First-principles data

In the lab, unstrained GaN (P63mc) shows a density of 6.1 g/cm³ (298 K). In the lab, unstrained GaN (hexagonal, P63mc) shows a = 3.189, c = 5.182 Å (300 K). Calculations on wurtzite GaN (P63mc) (-0.75% biaxial strain in the (0001) plane) with PBEsol yield a unit cell dimension a of 3.159 Å, a unit-cell parameter c of 5.205 Å, a crystallographic density Dx of 6.182 g cm⁻³, an average nearest-neighbor distance of 1.937 Å, a minimum distance from N to its nearest neighbors of 1.937 Å and a first-shell N bond distance (max.) of 1.950 Å.

Experimentally, TiRu (Pm-3m) at ambient pressure has a = 3.06 Å. Calculations on B2 TiRu (at 3 GPa) with PBEsol yield a unit cell dimension a of 3.032 Å, a crystallographic density Dx of 8.876 g cm⁻³, an average nearest-neighbor distance of 2.626 Å, a minimum distance from Ti to its nearest neighbors of 2.626 Å, a first-shell Ti bond distance (max.) of 2.626 Å and a change in cell volume of -1.238 %.

Calculations on Ga3NP2 (I-4m2) with PBEsol yield a unit cell dimension a of 3.640 Å, a unit-cell parameter c of 15.21 Å, a crystallographic density Dx of 4.699 g cm⁻³, an average nearest-neighbor distance of 2.184 Å, a minimum distance from N to its nearest neighbors of 2.066 Å and a first-shell N bond distance (max.) of 2.066 Å.

Experiment gives BaSe (Fm-3m) a = 6.62 Å (rock-salt) and a density of 5.02 g/cm³ (B1). Calculations on rock-salt BaSe (Fm-3m) with PBEsol yield a unit cell dimension a of 6.557 Å, a crystallographic density Dx of 5.096 g cm⁻³, an average nearest-neighbor distance of 3.279 Å, a minimum distance from Se to its nearest neighbors of 3.279 Å and a first-shell Se bond distance (max.) of 3.279 Å.

In experiments on BaS (Fm-3m), a = 6.35 Å (rock salt, 298 K) and the density is 4.25 g/cm³ (given as specific gravity). Calculations on rock salt barium sulfide with PBEsol yield a unit cell dimension a of 6.341 Å, a crystallographic density Dx of 4.412 g cm⁻³, an average nearest-neighbor distance of 3.171 Å, a minimum distance from Ba to its nearest neighbors of 3.171 Å and a first-shell Ba bond distance (max.) of 3.171 Å.

In the lab, MgO (Fm-3m) shows a = 4.2 Å (fcc) and a density of 3.58 g/cm³ (periclase, 298 K). With PBEsol, we obtain for MgO (Fm-3m) a unit cell dimension a of 4.210 Å, a crystallographic density Dx of 3.588 g cm⁻³, an average nearest-neighbor distance of 2.105 Å, a minimum distance from Mg to its nearest neighbors of 2.105 Å and a first-shell Mg bond distance (max.) of 2.105 Å.

In the lab, B1 Li1 O4 Si1 (I-4) shows a = 4.399, c = 6.837 Å. With PBEsol, we obtain for B1 Li1 O4 Si1 (I4̄, no. 82) a unit cell dimension a of 4.407 Å, a unit-cell parameter c of 6.837 Å, a crystallographic density Dx of 2.747 g cm⁻³, an average nearest-neighbor distance of 1.575 Å, a minimum distance from B to its nearest neighbors of 1.473 Å and a first-shell B bond distance (max.) of 1.473 Å.

In experiments on BaF2 (Fm-3m), a = 6.2 Å (cubic, 300 K) and the density is 4.88 g/cm³ (fluorite, single crystal, theoretical (X-ray) density). With PBEsol, we obtain for frankdicksonite (barium fluoride) a unit cell dimension a of 6.166 Å, a crystallographic density Dx of 4.968 g cm⁻³, an average nearest-neighbor distance of 2.670 Å, a minimum distance from Ba to its nearest neighbors of 2.670 Å and a first-shell Ba bond distance (max.) of 2.670 Å.

When CuAlO2 (R-3m) is measured, a = 2.854, c = 16.926 Å (delafossite, single crystal, hexagonal setting, single-crystal X-ray diffraction) and the density is 5.06 g/cm³ (delafossite). With PBEsol, we obtain for delafossite copper aluminum oxide (R3̄m, no. 166) a unit cell dimension a of 2.850 Å, a unit-cell parameter c of 16.93 Å, a crystallographic density Dx of 5.124 g cm⁻³, an average nearest-neighbor distance of 1.868 Å, a minimum distance from Cu to its nearest neighbors of 1.855 Å and a first-shell Cu bond distance (max.) of 1.855 Å.

Experiment gives Ag (Fm-3m) a = 4.085 Å and a density of 10.5 g/cm³ (cubic close-packed). Calculations on Ag (Fm-3m) with PBEsol yield a unit cell dimension a of 4.054 Å, a crystallographic density Dx of 10.75 g cm⁻³, an average nearest-neighbor distance of 2.867 Å and a shortest Ag–X distance (X any atom) of 2.867 Å.

Experiment gives unstrained ScAuGe (P63mc) a = 4.308, c = 6.846 Å (X-ray diffraction). With PBEsol, we obtain for the scandium gold germanide ScAuGe (P6₃mc, no. 186) ((0001)-plane biaxial strain: -1.5%) a unit cell dimension a of 4.245 Å, a unit-cell parameter c of 6.871 Å, a crystallographic density Dx of 9.741 g cm⁻³, an average nearest-neighbor distance of 2.632 Å, a minimum distance from Ge to its nearest neighbors of 2.545 Å and a first-shell Ge bond distance (max.) of 3.196 Å.

In experiments on OsO2 (P42/mnm), a = 4.519, c = 3.196 Å (rutile type) and the density is 11.37 g/cm³ (294.55 K, brown form). Calculations on rutile osmium dioxide with PBEsol yield a unit cell dimension a of 4.455 Å, a unit-cell parameter c of 3.180 Å, a crystallographic density Dx of 11.69 g cm⁻³ and an average nearest-neighbor distance of 1.946 Å.

Calculations on Ge1 Si3 (P4̄m2, no. 115) ((110)-plane biaxial strain: +1.2%) with r2SCAN yield a unit cell dimension a of 3.891 Å, a unit-cell parameter c of 5.552 Å, a crystallographic density Dx of 3.100 g cm⁻³, an average nearest-neighbor distance of 2.382 Å, a minimum distance from Ge to its nearest neighbors of 2.406 Å and a first-shell Ge bond distance (max.) of 2.406 Å.

In experiments on ScN (Fm-3m), a = 4.496 Å (face-centred cubic) and the density is 4.21 g/cm³ (cubic, theoretical (fully dense) density). With r2SCAN, we obtain for rock salt scandium nitride (Fm3̄m, no. 225) a unit cell dimension a of 4.498 Å, a crystallographic density Dx of 4.303 g cm⁻³, an average nearest-neighbor distance of 2.249 Å, a minimum distance from Sc to its nearest neighbors of 2.249 Å and a first-shell Sc bond distance (max.) of 2.249 Å.

In the lab, RhAl (CsCl type, Pm-3m) at ambient pressure shows a = 2.99 Å. In the lab, RhAl (Pm-3m) at ambient pressure shows a density of 8.1 g/cm³ (X-ray). Calculations on B2 RhAl (Pm-3m) (at 4.5 GPa) with PBEsol yield a unit cell dimension a of 2.952 Å, a crystallographic density Dx of 8.386 g cm⁻³, an average nearest-neighbor distance of 2.556 Å, a minimum distance from Al to its nearest neighbors of 2.556 Å, a first-shell Al bond distance (max.) of 2.556 Å and a change in cell volume of -1.994 %.

In the lab, unstrained MgGeN2 (Pna21) shows a density of 4.41 g/cm³ (X-ray density, X-ray powder diffraction). With PBEsol, we obtain for MgGeN2 (R3m) (-2.4% biaxial strain in the (0001) plane) a unit cell dimension a of 3.123 Å, a unit-cell parameter c of 16.36 Å, a crystallographic density Dx of 4.507 g cm⁻³, an average nearest-neighbor distance of 1.858 Å, a minimum distance from Ge to its nearest neighbors of 1.751 Å and a first-shell Ge bond distance (max.) of 1.962 Å.

When unstrained MgH2 (P42/mnm) is measured, the density is 1.4 g/cm³. When unstrained MgH2 (α, rutile type, P42/mnm) is measured, a = 4.503, c = 3.012 Å. With PBEsol, we obtain for tetragonal magnesium hydride (-1% [110] uniaxial strain) a unit cell dimension a of 4.449 Å, a unit-cell parameter c of 3.015 Å, a crystallographic density Dx of 1.465 g cm⁻³, an average nearest-neighbor distance of 1.917 Å, a minimum distance from Mg to its nearest neighbors of 1.909 Å and a first-shell Mg bond distance (max.) of 1.950 Å.

Measurements on KHF2 (tetragonal, I4/mcm) at ambient pressure find a = 5.67, c = 6.81 Å and a density of 2.37 g/cm³ (298 K). With PBEsol, we obtain for α-potassium bifluoride (at 8 GPa) a unit cell dimension a of 5.350 Å, a unit-cell parameter c of 6.240 Å, a crystallographic density Dx of 2.905 g cm⁻³, an average nearest-neighbor distance of 1.493 Å, a minimum distance from K to its nearest neighbors of 2.566 Å and a first-shell K bond distance (max.) of 2.566 Å.

Experiment gives TiAl (tetragonal P4/mmm) a = 2.831, c = 4.067 Å (phase in multiphase Ta-doped Ti-Al alloy, XRD Rietveld refinement). Experiment gives TiAl (γ, P4/mmm) a density of 3.7 g/cm³. With PBEsol, we obtain for gamma-titanium aluminide a unit cell dimension a of 2.794 Å, a unit-cell parameter c of 4.041 Å, a crystallographic density Dx of 3.939 g cm⁻³ and an average nearest-neighbor distance of 2.794 Å.

In the lab, Mg (hcp, P63/mmc) at ambient pressure shows a = 3.21, c = 5.21 Å (298 K). In the lab, Mg (hex, P63/mmc) at ambient pressure shows a density of 1.74 g/cm³. Calculations on hexagonal close-packed magnesium (at 8 GPa) with PBEsol yield a unit cell dimension a of 3.026 Å, a unit-cell parameter c of 4.849 Å, a crystallographic density Dx of 2.099 g cm⁻³, an average nearest-neighbor distance of 2.988 Å, a minimum distance from Mg to its nearest neighbors of 2.988 Å and a first-shell Mg bond distance (max.) of 3.026 Å.

In the lab, unstrained BaS3 (P-421m) shows a = 6.871, c = 4.168 Å (single crystal, X-ray diffraction) and a density of 3.94 g/cm³. Calculations on barium trisulfide (P4̄2₁m, no. 113) ((110)-plane biaxial strain: -1%) with PBEsol yield a unit cell dimension a of 6.787 Å, a unit-cell parameter c of 4.068 Å, a crystallographic density Dx of 4.139 g cm⁻³, an average nearest-neighbor distance of 2.353 Å, a minimum distance from Ba to its nearest neighbors of 3.169 Å and a first-shell Ba bond distance (max.) of 3.498 Å.

In the lab, FeSi (P213) shows a = 4.495 Å and a density of 6.1 g/cm³ (cubic, 298 K). With PBEsol, we obtain for epsilon-FeSi (P213) a unit cell dimension a of 4.406 Å, a crystallographic density Dx of 6.518 g cm⁻³, an average nearest-neighbor distance of 2.260 Å, a minimum distance from Fe to its nearest neighbors of 2.260 Å and a first-shell Fe bond distance (max.) of 2.702 Å.

With r2SCAN, we obtain for the tin silicide SnSi₃ (P3m1, no. 156) a unit cell dimension a of 4.025 Å, a unit-cell parameter c of 6.689 Å, a crystallographic density Dx of 3.592 g cm⁻³, an average nearest-neighbor distance of 2.421 Å, a minimum distance from Sn to its nearest neighbors of 2.527 Å and a first-shell Sn bond distance (max.) of 2.607 Å.

Experiment gives Na (Im-3m) a = 4.291 Å (bcc) and a density of 0.97 g/cm³ (β, bcc, 293 K). Calculations on sodium (Im3̄m, no. 229) with PBEsol yield a unit cell dimension a of 4.172 Å, a crystallographic density Dx of 1.051 g cm⁻³ and an average nearest-neighbor distance of 3.613 Å.

Measurements on unstrained BN (phase not stated) find a density of 2.25 g/cm³ (ceramic, 0 to 5% porosity). Measurements on unstrained BN (α-BN, graphite type, P-6m2) find a = 2.504, c = 6.674 Å. With rev-vdW-DF2, we obtain for boron nitride (P6̄m2, no. 187) ((0001)-plane biaxial strain: -3%) a unit cell dimension a of 2.436 Å, a unit-cell parameter c of 6.483 Å, a crystallographic density Dx of 2.473 g cm⁻³, an average nearest-neighbor distance of 1.407 Å, a minimum distance from B to its nearest neighbors of 1.407 Å and a first-shell B bond distance (max.) of 1.407 Å.

In experiments on Li2PdO2 (Immm), a = 2.975, b = 3.74, c = 9.354 Å (diffraction, on the paper's own axes). In experiments on unstrained Li2PdO2 (Li2CuO2 type, Immm), the density is 4.85 g/cm³ (single crystal, X-ray density, single-crystal X-ray diffraction). With PBEsol, we obtain for the lithium palladium oxide Li₂PdO₂ (Immm, no. 71) (-1.5% [010] uniaxial strain) a unit cell dimension a of 3.001 Å, a b of 3.709 Å, a unit-cell parameter c of 9.148 Å, a crystallographic density Dx of 4.968 g cm⁻³, an average nearest-neighbor distance of 1.931 Å and a minimum distance from O to its nearest neighbors of 1.904 Å.

When SiC (2H wurtzite, P63mc) at ambient pressure is measured, the density is 3.2 g/cm³ (single crystal, X-ray density, X-ray diffraction). When SiC (2H, P63mc) at ambient pressure is measured, a = 3.08 Å (approximate value). Calculations on 2H-silicon carbide (at 1.5 GPa) with PBEsol yield a unit cell dimension a of 3.075 Å, a unit-cell parameter c of 5.046 Å, a crystallographic density Dx of 3.224 g cm⁻³, an average nearest-neighbor distance of 1.883 Å, a minimum distance from Si to its nearest neighbors of 1.883 Å and a first-shell Si bond distance (max.) of 1.896 Å.

When unstrained KLaS2 (R-3m) is measured, a = 4.265 Å (X-ray diffraction). With PBEsol, we obtain for potassium lanthanum sulfide (R3̄m, no. 166) ((0001)-plane biaxial strain: +1.5%) a unit cell dimension a of 4.305 Å, a unit-cell parameter c of 21.43 Å, a crystallographic density Dx of 3.507 g cm⁻³, an average nearest-neighbor distance of 2.982 Å, a minimum distance from K to its nearest neighbors of 3.248 Å and a first-shell K bond distance (max.) of 3.248 Å.

When InP (F-43m) at ambient pressure is measured, a = 5.87 Å (300 K). When InP (cubic, F-43m) at ambient pressure is measured, the density is 4.81 g/cm³ (300 K). With PBEsol, we obtain for ZB indium phosphide (at 4 GPa) a unit cell dimension a of 5.771 Å, a crystallographic density Dx of 5.037 g cm⁻³, an average nearest-neighbor distance of 2.499 Å, a minimum distance from P to its nearest neighbors of 2.499 Å, a first-shell P bond distance (max.) of 2.499 Å and a change in cell volume of -5.128 %.

Calculations on Ge1 Ru2 Si1 (Fm3̄m, no. 225) with PBEsol yield a unit cell dimension a of 5.910 Å, a crystallographic density Dx of 9.745 g cm⁻³ and an average nearest-neighbor distance of 2.559 Å.

Experiment gives NaCl (Fm-3m) at ambient pressure a = 5.63 Å (X-ray diffraction). Experiment gives NaCl (halite, Fm-3m) at ambient pressure a density of 2.17 g/cm³ (298 K). With PBEsol, we obtain for rock salt sodium chloride (Fm3̄m, no. 225) (at 6 GPa) a unit cell dimension a of 5.310 Å, a crystallographic density Dx of 2.592 g cm⁻³, an average nearest-neighbor distance of 2.655 Å, a minimum distance from Cl to its nearest neighbors of 2.655 Å, a first-shell Cl bond distance (max.) of 2.655 Å and a change in cell volume of -14.49 %.

Experimentally, Ca2ZnN2 (I4/mmm) has a = 3.583, c = 12.658 Å (powder X-ray diffraction). With PBEsol, we obtain for Ca2ZnN2 (I4/mmm) a unit cell dimension a of 3.550 Å, a unit-cell parameter c of 12.46 Å, a crystallographic density Dx of 3.670 g cm⁻³, an average nearest-neighbor distance of 2.044 Å and an average distance d_avg from Ca to the 5 nearest atoms of 2.490 Å.